| Compound | Space group | Theory | Theoretical bandgap energy [eV] | measured |
|---|---|---|---|---|
| cubic K2SiF6 | #225 | r2SCAN+rVV10 | 8.70 | optical gap = 9.6 eV (powder, 7.3 K, exciton peak in synchrotron VUV luminescence excitation spectrum) |
| hexagonal CuSc3SiS7 | #173 | an optimally tuned hybrid with spin-orbit coupling | 2.79 | - |
| orthorhombic CsBaCl3 | #63 | HSE06 | 6.51 | - |
| rhombohedral Ge2Te3 | #146 | r2SCAN+rVV10 | 1.72 | - |